Simulation summary

Ru3 Ta1 [Pm-3m, No. 221] by r2SCAN -> ΔE_f -0.20 eV/atom
NbSb [P4/n], interstitial O by r2SCAN -> O binding energy (one added atom) 2.49 eV, change in cell volume induced by one extra oxygen atom 10.4 Å³, difference in total cell magnetic moment (with minus without one interstitial O atom) 0.00 Bohr magnetons
B5 Ca1 F3 O7(010) surface [Cmc2_1, No. 36] by r2SCAN -> ionization potential (IP) 8.88 eV
As1 In2 O8 V1 [Amm2, No. 38] by r2SCAN+rVV10 -> V/N 13.1 A^3/atom
RbAg2NbS4 [I222] by r2SCAN+rVV10 -> magnetization M 0.00 μB per atom
Al1 W3(102) surface [P4/mmm, No. 123] by r2SCAN -> work function φ 4.71 eV
KHTe2O6F2 [P1], (-113) surface by r2SCAN+rVV10 -> surface formation energy 0.57 J/m²
Ge1 Pt5 Sc1(118) surface [I4/mmm, No. 139] by r2SCAN -> surface formation energy 1.63 J/m²
B1 Mo1(102) surface [Pnma, No. 62] by r2SCAN -> surface formation energy 2.74 J/m²
Al1 Ca1 Ga1 Ir2(001) surface [P4/nmm, No. 129] by r2SCAN+rVV10 -> surface formation energy 0.59 J/m²
Ba8 Hf3 O24 Sc1 Ta4 [Pm-3m, No. 221] by r2SCAN -> ΔE_f -3.41 eV/atom
In2 Pt3 [P6_3/mmc, No. 194] by r2SCAN -> theoretical band gap 0.00 eV [experiment: band gap 0 eV (a metal, no gap)]
Cu2 F4 Mg1 Se2 Sr4 Te2 [P-4m2, No. 115] by HSE06 -> V/N 21.5 A^3/atom
Ge1 W1(001) surface [P4/nmm, No. 129], slab: large by RPBE -> RPBE adsorption energy of H -0.06 eV
Ca1 Mg1 S2 [R-3m, No. 166] by r2SCAN -> hydrogenic donor ionization energy E_D 57.1 meV, donor Bohr radius 9.8 Å, static relative permittivity ε_r screening a point charge 12.7
Zn7BeTeSe7 [P1] by r2SCAN -> ΔE_f -0.81 eV/atom
Mo2 O14 Ta2 W1 [Pmn2_1, No. 31] by r2SCAN+rVV10 -> V/N 13.9 A^3/atom
In18MoN20 [Pmn21] by r2SCAN -> magnetization M 0.00 μB per atom
In15 Mo8 O48 Rh1 [Cmm2, No. 35] by r2SCANh -> V/N 12.1 A^3/atom
YAgO2 [R-3m], neutral O vacancy by r2SCAN -> net moment change per monovacancy (ΔM_vac) 0.00 Bohr magnetons
Ba1 Sc2 Se4 [Cmcm, No. 63] by r2SCAN -> V/N 26.0 A^3/atom
Rh2 Y1 Zr1(311) surface [Fm-3m, No. 225] by r2SCAN -> surface formation energy 1.53 J/m²
Au7 Zn1(114) surface [I4/mmm, No. 139] by r2SCAN -> work function φ 5.09 eV
GaCrSiO5 [P-1], (100) surface by r2SCAN -> surface formation energy 0.88 J/m²
Ge2 Sb4 Sr3 [P2_1/c, No. 14] by r2SCAN -> V/N 33.2 A^3/atom
niningerite (MgS) by r2SCAN -> theoretical density 2.67 g cm⁻³, signed distance to the hull of all other phases (positive above) -843 meV per atom, crystal binding energy relative to isolated atoms 4.00 eV/atom [experiment: density 2.68 g/cm³ (cubic, theoretical density), cohesive energy 739 kJ/mol, or 3.83 eV per atom (heats of formation)]
Mg1 O3 Sn2 [Pnma, No. 62] by r2SCAN -> magnetization M 0.00 μB per atom
Ga3 Rb1 Te4 [Pbam, No. 55] by r2SCAN+rVV10 -> magnetization M 0.00 μB per atom
Ga6 Ti1 V1 [P4/mmm, No. 123] by r2SCAN+rVV10 -> theoretical density 7.28 g cm⁻³, signed distance to the hull of all other phases (positive above) 31 meV per atom, crystal binding energy relative to isolated atoms 3.82 eV/atom, DOS at E_F 0.25 per eV per atom
Li2SnF6 [P-31m] by r2SCAN+rVV10 -> V/N 11.9 A^3/atom
BaPbAl4B4O14 [Amm2] by r2SCAN -> magnetization M 0.00 μB per atom
Br1 I2 Li3 [Cmc2_1, No. 36] by HSE06 -> theoretical lowest direct bandgap 5.53 eV